Benchmark for HfO2 (Pbca)

Bulk modulus. Calculations give 176.3 GPa with MACE-MPA-0 (machine-learned potential), 218 GPa with r²SCAN and 194.7 GPa with GGA-PBEsol. In the lab it is 220 GPa (at room temperature, by x-ray diffraction under pressure).

Volume. Calculations give 12.82 Å³/atom with GGA-PBEsol, 11.35 Å³/atom with PET-OMAD-S (machine-learned potential), 11.65 Å³/atom with SevenNet-0 (machine-learned potential), 12.69 Å³/atom with PET-OMAD-S+D3(BJ) (machine-learned potential), 13.11 Å³/atom with TPSS, 12.01 Å³/atom with revPBE, 13.03 Å³/atom with r2SCAN+SOC, 11.52 Å³/atom with SevenNet-l3i5+D3(BJ) (machine-learned potential), 11.57 Å³/atom with PET-MAD-S 1.6 (machine-learned potential), 13 Å³/atom with vdW-DF3-opt1, 11.55 Å³/atom with r²SCAN, 13.2 Å³/atom with PET-OMat-S (machine-learned potential), 11.69 Å³/atom with SevenNet-l3i5 (machine-learned potential) and 11.67 Å³/atom with GGA-PBE. Experiment gives 11.04 Å³/atom (diffraction).